Ge₄SSe₃ (No. 6), +3.6% uniaxial strain parallel to [100]; HSE06@PBE; calculated band gap 1.61 eV [expt.: GeS0.25Se0.75 (alloy, Pnma): band gap = 1.27 eV (nanostructure, diffuse reflectance)]
zinc blende ZnS (No. 216), under uniaxial strain of +1.5% in the [111] direction, other dimensions fixed; HSE06@PBE; calculated band gap 3.29 eV [expt.: unstrained ZnS (zinc blende, F-43m): band gap = 3.68 eV (direct, bulk)]
M'-yttrium tantalate (No. 13); GW (G0W0 from PBE); calculated band gap 5.76 eV [expt.: band gap = 5.1 eV (powder, absorption edge and luminescence excitation)]
Cd₅ZnS₅Se (No. 3), -3% uniaxial strain parallel to [001]; HSE06@PBE; calculated band gap 1.94 eV